BiSbTe3 [R3m], sheet, 1 layer / PBE+D3 / IP 5.08 eV
GaP(110) surface, 3.9 Å thick film / GGA-PBE / IP 5.61 eV; vs observed: ionisation energy = 6.01 eV ((110) face)